{"compound": "Ni2PbSnO7", "space_group": "Ima2", "method": "PBE+U", "max. atomic spin moment m_s [Bohr magnetons]": 1.390}
{"compound": "LiCoF₄", "space_group": "P2₁/c", "system": "ferromagnetic order", "method": "HSEsol", "max. atomic spin moment m_s [Bohr magnetons]": 3.309, "measured": "LiCoF4 (P21/c): ordered moment = 3.62 μB (for Co, 2 K, neutron powder diffraction)"}
{"compound": "NaCoSiO₄", "space_group": "Pnma", "method": "PBE+U", "max. atomic spin moment m_s [Bohr magnetons]": 3.080}
{"compound": "CrN (chromium(III) nitride)", "space_group": "I4/mmm", "system": "(100) in-plane biaxial strain of +2.4%", "method": "DFT (PBEsol)", "max. atomic spin moment m_s [Bohr magnetons]": 2.201, "energy difference ΔE with respect to the unstrained lattice [meV/atom]": 15.12, "mean biaxial stress (tension positive) [GPa]": 11.67, "measured": "unstrained CrN (phase not stated): ordered moment = 2.36 μB (for Cr, 4.2 K, low-temperature distorted phase, neutron diffraction)"}
{"compound": "ZnMn₃S₄", "space_group": "P-3m1", "system": "under 1.5 GPa", "method": "DFT (PBE)", "max. atomic spin moment m_s [Bohr magnetons]": 4.090}
{"compound": "CdCl2-type NiCl2", "space_group": "R-3m", "system": "-4.5% biaxial strain in the (0001) plane, other dimensions held", "method": "LDA+U", "max. atomic spin moment m_s [Bohr magnetons]": 1.651, "measured": "unstrained NiCl2 (R-3m): ordered moment = 2.11 μB (for Ni)"}
{"compound": "MgMnS₂", "space_group": "P-4m2", "method": "HSE06 hybrid DFT", "max. atomic spin moment m_s [Bohr magnetons]": 4.242}
{"compound": "CrSiTe₃ (chromium silicon tritelluride)", "system": "sheet, biaxial in-plane strain ε = +3%", "method": "RPBE", "max. atomic spin moment m_s [Bohr magnetons]": 2.942}
{"compound": "AgCuCr₃O₇", "space_group": "Fmmm", "method": "PBE+U", "max. atomic spin moment m_s [Bohr magnetons]": 2.690}
{"compound": "MnAl₂Pb₃", "space_group": "R-3c", "method": "DFT (PBE)", "max. atomic spin moment m_s [Bohr magnetons]": 4.030}
{"compound": "ZrVCl₆", "space_group": "Fm-3m", "method": "DFT (PBE)", "remark": "not the ground state", "max. atomic spin moment m_s [Bohr magnetons]": 2.625, "Poisson's ratio (Hill)": 0.284, "polycrystalline longitudinal sound velocity [km s⁻¹]": 5.470, "polycrystalline transverse sound velocity [km s⁻¹]": 3.005, "Θ_D (elastic) [K]": 322.6}
{"compound": "ilmenite-type manganese metastannate", "space_group": "R-3", "system": "(0001) plane strained biaxially by -2.25%, remaining dimensions unchanged", "method": "r2SCAN meta-GGA", "max. atomic spin moment m_s [Bohr magnetons]": 4.506, "energy difference ΔE with respect to the unstrained lattice [meV/atom]": 17.90, "mean biaxial stress (tension positive) [GPa]": -10.74}
{"compound": "KMgNiO₆I", "space_group": "P312", "system": "(0001) in-plane biaxial strain of +3.6%", "method": "r2SCAN meta-GGA", "max. atomic spin moment m_s [Bohr magnetons]": 1.663, "mean biaxial stress (tension positive) [GPa]": 8.359}
{"compound": "Cr2Cl3I3", "space_group": "Amm2", "system": "on the lattice of Ti2Cl3I3", "method": "DFT (PBE)", "max. atomic spin moment m_s [Bohr magnetons]": 3.242}
{"compound": "VCrI6", "system": "sheet", "method": "revPBE", "max. atomic spin moment m_s [Bohr magnetons]": 2.822}
{"compound": "MgCoO₂", "space_group": "Cm", "system": "(100) in-plane biaxial strain of +1%", "method": "DFT-LDA", "max. atomic spin moment m_s [Bohr magnetons]": 2.135}
{"compound": "MnTe", "space_group": "R-3m", "method": "PBE0", "max. atomic spin moment m_s [Bohr magnetons]": 4.500, "measured": "MnTe (NiAs type, P63/mmc): ordered moment = 5 μB (for Mn)"}
{"compound": "Y₃FeAu₄Cd", "space_group": "R-3", "method": "DFT (PBE)", "max. atomic spin moment m_s [Bohr magnetons]": 2.960}
{"compound": "NiPS₃ (nickel hexathiohypodiphosphate)", "space_group": "C2/m", "system": "(001) plane strained biaxially by +1.5%, remaining dimensions unchanged", "method": "r²SCAN+rVV10", "max. atomic spin moment m_s [Bohr magnetons]": 1.427, "measured": "unstrained NiPS3 (monoclinic layered honeycomb, C2/m): ordered moment = 1.05 μB (for Ni, quoted from earlier experiment)"}
{"compound": "La₃FeAl₂O₉", "space_group": "Cmmm", "method": "DFT-LDA", "remark": "doubtful", "max. atomic spin moment m_s [Bohr magnetons]": 1.070}
{"compound": "SrV₄Au₃O₁₂", "space_group": "P-1", "method": "r2SCAN meta-GGA", "max. atomic spin moment m_s [Bohr magnetons]": 1.710}
{"compound": "Ag₂MnFeF₇", "space_group": "Imma", "method": "r2SCAN meta-GGA", "max. atomic spin moment m_s [Bohr magnetons]": 4.530}
{"compound": "VCl₂I₂", "space_group": "Cmmm", "system": "keeping the TaCl₂I₂ lattice", "method": "r²SCAN+D3(BJ)", "max. atomic spin moment m_s [Bohr magnetons]": 1.152}
{"compound": "CoC₂N₂S₂", "system": "sheet, biaxial in-plane strain ε = +1%", "method": "DFT (PBE)", "max. atomic spin moment m_s [Bohr magnetons]": 0.754}
{"compound": "CdI2-type iron diiodide", "system": "(0001) in-plane biaxial strain of -4.5%", "method": "rev-vdW-DF2", "max. atomic spin moment m_s [Bohr magnetons]": 3.286, "energy difference ΔE with respect to the unstrained lattice [meV/atom]": 27.99, "mean biaxial stress (tension positive) [GPa]": -3.567, "measured": "unstrained FeI2 (CdI2 type, P-3m1): ordered moment = 3.7 μB (for Fe)"}
{"compound": "rocksalt vanadium(II) oxide", "system": "(110) in-plane biaxial strain of +3%", "method": "HSE03", "max. atomic spin moment m_s [Bohr magnetons]": 2.516}
{"compound": "MnCoOS", "space_group": "Cm", "method": "DFT (PBE)", "max. atomic spin moment m_s [Bohr magnetons]": 4.060}
{"compound": "MnZn₂S₃", "space_group": "I-4m2", "method": "HSE06 hybrid DFT", "max. atomic spin moment m_s [Bohr magnetons]": 4.136}
{"compound": "CdMnSSe", "space_group": "Cm", "method": "WC", "max. atomic spin moment m_s [Bohr magnetons]": 4.000}
{"compound": "Cu₂FeSiTe₄", "space_group": "Fmm2", "system": "(001) in-plane biaxial strain of -0.8%", "method": "PBE+U", "max. atomic spin moment m_s [Bohr magnetons]": 3.526}
{"compound": "CuCrS₂ (copper chromium disulfide)", "space_group": "P-3m1", "method": "DFT-LDA", "max. atomic spin moment m_s [Bohr magnetons]": 2.962, "measured": "CuCrS2 (R3m): ordered moment = 2.37 μB (for Cr, by neutron diffraction)"}
{"compound": "CrTi₃HfN₅", "space_group": "I4mm", "method": "HSE06 hybrid DFT", "max. atomic spin moment m_s [Bohr magnetons]": 2.368}